MgZn7S8 [P3m1] (+1% equibiaxial strain in (0001)) was studied in MACE-MPA-0 (machine-learned potential), where its mean atomic volume equals 20.9 Å³ per atom.
Within CHGNet 0.3.0 (machine-learned potential), Ag6InSn [Pmm2] (+0.5% biaxial strain in the (100) plane) is found to have a mean atomic volume of 20.2 Å³ per atom.
T1-phase NaNbO3 [Cmcm] was studied in MACE-MPA-0 (machine-learned potential), where its mean atomic volume equals 12.4 Å³ per atom. When NaNbO3 (Pbcm) is measured, the volume is 11.92 Å³/atom (diffraction).
HfSiC2 [P3m1] was studied in PBE, where its mean atomic volume equals 13.2 Å³ per atom.
wurtzite cadmium sulfide [P63mc] was studied in WC, where its mean atomic volume equals 24.7 Å³ per atom. When CdS (P63mc) is measured, the volume is 25.12 Å³/atom (diffraction).
Within PET-OMat-S (machine-learned potential), Ti6CN5 [C2/m] (+2.25% equibiaxial strain in (100)) is found to have a mean atomic volume of 10.0 Å³ per atom.
VZr [Pm-3m] (+2.4% uniaxial strain along [001]) was studied in PBEsol, where its mean atomic volume equals 18.4 Å³ per atom.
Within PBE, Co2NiSn2S2 [C2/m] (+1% uniaxial strain parallel to [001]) is found to have a mean atomic volume of 16.3 Å³ per atom.
Within MACE-MPA-0 (machine-learned potential), rock salt tin antimonide [Fm-3m] (+1% uniaxial strain parallel to [111]) is found to have a mean atomic volume of 29.4 Å³ per atom. In experiments on unstrained SnSb (Fm-3m), the volume is 28.79 Å³/atom (diffraction).
Within PBEsol, β-tin nitride is found to have a mean atomic volume of 17.0 Å³ per atom.
Within PBEsol, SrCo2As2 [I4/mmm] is found to have a mean atomic volume of 17.8 Å³ per atom.
Within PBEsol, Bi2RuAlO6 [R-3] is found to have a mean atomic volume of 11.5 Å³ per atom.